Computed values

r2SCAN gives Ga2Al2BP5 (space group R3m) a mean atomic volume of 18.7 A^3/atom.
PET-MAD-S 1.6 (machine-learned potential) gives cubic zirconium oxide (space group Fm-3m) a mean atomic volume of 10.9 A^3/atom. Experiment gives ZrO2 (Fm-3m) a volume of 11.34 Å³/atom (diffraction).
r2SCAN+rVV10+SOC predicts that Ge9C (space group R3m) has a mean atomic volume of 20.5 A^3/atom.
PBEsol predicts that PtAuAg2 intermetallic (space group P-6m2) has a mean atomic volume of 16.2 A^3/atom.